Computed values

## SrRuO3 in I4/mcm
PBEsol results
lowest optical phonon at the zone centre (negative if imaginary): -69.59 cm⁻¹

## AuGaS$_2$ in No. 122, at the lattice parameters of AgGaS$_2$
r2SCAN results
lowest optical phonon at the zone centre (negative if imaginary): -52.63 cm⁻¹

## CaPtCuSi2 in I-4m2
PBEsol results
lowest optical phonon at the zone centre (negative if imaginary): 95.52 cm⁻¹

## HfTiMnPt in No. 99
r2SCAN results
lowest optical phonon at the zone centre (negative if imaginary): 114.5 cm⁻¹

## NiCu2Sn2 in P-6m2
PET-OMat-S (machine-learned potential) results
lowest optical phonon at the zone centre (negative if imaginary): 87.88 cm⁻¹

## TaMoPt2 in Pmmm
MACE-MPA-0 (machine-learned potential) results
lowest optical phonon at the zone centre (negative if imaginary): 86.23 cm⁻¹

## La$_2$TaNbSe$_8$ in No. 5, at the lattice parameters of Lu$_2$TaNbSe$_8$
PBEsol results
lowest optical phonon at the zone centre (negative if imaginary): 27.38 cm⁻¹

## Ca$_2$FeCo$_3$Si$_2$P$_2$ in No. 5, -1.2% (001) biaxial strain
r2SCAN results
lowest optical phonon at the zone centre (negative if imaginary): 177.9 cm⁻¹

## GaB4P5 in R3m
PET-OMat-S (machine-learned potential) results
lowest optical phonon at the zone centre (negative if imaginary): 90.74 cm⁻¹

## InGeBiS in No. 156
PET-OMAD-S+D3(BJ) (machine-learned potential) results
lowest optical phonon at the zone centre (negative if imaginary): 41.82 cm⁻¹

## Li$_2$TlAsBr$_6$ in No. 148, at the lattice parameters of Li$_2$TlSbBr$_6$
PET-OMat-S (machine-learned potential) results
lowest optical phonon at the zone centre (negative if imaginary): 14.21 cm⁻¹

## NiPdZn$_2$As$_2$ in No. 115
BEEF-vdW results
lowest optical phonon at the zone centre (negative if imaginary): 71.90 cm⁻¹

## Ti$_4$C$_2$SnP in No. 187
PBEsol results
lowest optical phonon at the zone centre (negative if imaginary): 86.80 cm⁻¹
resistivity from phonons at 300 K (in the basal plane): 13.19 μΩ cm
resistivity from phonons at 300 K (along c): 41.70 μΩ cm
electron-phonon coupling constant λ: 0.160
electrons' mean free path at 300 K: 14.13 nm

## Zn5S4Te in P3m1, -1% uniaxial strain along [1-100]
r2SCAN results
lowest optical phonon at the zone centre (negative if imaginary): 23.30 cm⁻¹

## L10 AuCu in P4/mmm, +2% uniaxial strain along [100]
PET-OMAD-S (machine-learned potential) results
lowest optical phonon at the zone centre (negative if imaginary): 146.4 cm⁻¹

## anticotunnite Li$_2$O, [010] axis strained uniaxially by +0.5%
PBEsol results
lowest optical phonon at the zone centre (negative if imaginary): 156.6 cm⁻¹
mean electronic relative permittivity: 3.095
long-wavelength refractive index (mean over directions): 1.759
observed: unstrained Li2O (Fm-3m): electronic permittivity 2.68 (infrared reflectivity), refractive index 1.64 (at 590 nm)